Computed values

formula, symmetry, system, theory, remark, result, lab value
hexagonal tantalum tungsten nitride (TaWN2), P-6m2, "(11-20) facet, slab thickness = 4.4 Å", PBE, -, average DOS within approximately ±0.2 eV of the Fermi level 0.864 states/eV per atom, -
trigonal tungsten molybdenum selenide (WMoSe4), P-3m1, "In_Mo defect, 1/6 substitution", LDA, doubtful, net spin magnetisation per cell 0.384 Bohr magnetons; largest local magnetic moment (spin contribution) 0.100 Bohr magnetons, -
orthorhombic zinc scandium gallium oxide (ZnScGaO4), Imma, -, MACE-MPA-0+D3(BJ) (machine-learned potential), -, ΔH_f -2.52 eV/atom, -
monoclinic Ge2Bi3SbTe8, Pm, "2D sheet, layer number N = 1", LDA, -, electron affinity 4.48 eV, -
tetragonal strontium copper antimonide (SrCu2Sb2), P4/nmm, "V_Sb⁰ defect (5-fold site), pure-element reservoirs, 30-atom supercell", optB88-vdW, doubtful: it includes the strain energy of another functional's geometry, formation energy E_f 1.59 eV, -
monoclinic Nb-W compound Nb2W5, C2/m, "(001) facet, slab thickness = 10.5 Å", PBEsol, -, mean nearest-neighbor separation 2.654 Å; vertical distance between the film's topmost and bottommost nuclei 9.261 Å; minimum nearest-neighbour distance 2.527 Å, -
cinnabar-type mercury telluride, -, "(10-10) facet, slab thickness = 14.3 Å", PBE+D3(BJ), -, calculated lowest direct bandgap 0.348 eV, bulk HgTe (F-43m): band gap 0.0 eV (300 K)
orthorhombic zirconia (ZrO2), Ccce, +1.5% biaxial strain in the (110) plane, r2SCAN, -, calculated width of the largest electronic gap close to E_F 4.553 eV; calculated E_gap (HOMO-LUMO) 4.553 eV, unstrained ZrO2 (P21/c): band gap 5.5 eV
4H-SiC, P63mc, "neutral C-on-Si antisite (site 1 of 2), 32-atom cell, C-rich", PBE+D3, -, formation energy E_f 3.28 eV, -
HfZrC2, R-3m, "(10-10) surface, 3.8 Å film", PET-OMAD-S (machine-learned potential), -, surface energy per unit area 2.88 J m⁻², -
tetragonal Ba3CaF4Cl4, I4mm, "V_Ba⁰ defect (site 1 of 2), 24 atoms per supercell", r2SCANh+D4, -, calculated E_gap (HOMO-LUMO) 3.316 eV, -
fcc hafnium, -, "(110) facet, slab thickness = 4.7 Å", CHGNet 0.3.0 (machine-learned potential), -, surface energy per unit area 1.60 J m⁻², -
rhombohedral scandium indium nitride (ScInN2), R-3m, -, r2SCAN, doubtful: it includes the strain energy of another functional's geometry, ΔH_f -1.05 eV/atom, -
orthorhombic GeSiO4, C2221, "(110) facet, slab thickness = 10.0 Å", PBEsol, -, surface energy per unit area 0.99 J m⁻², -
Li4Ta3NbO12, R3, -, SevenNet-l3i5+D3(BJ) (machine-learned potential), -, K_0 122 GPa, -
tetragonal barium hafnium zirconium oxide (Ba2HfZrO6), P4/mmm, -, HSE03, -, calculated E_g 4.52 eV, -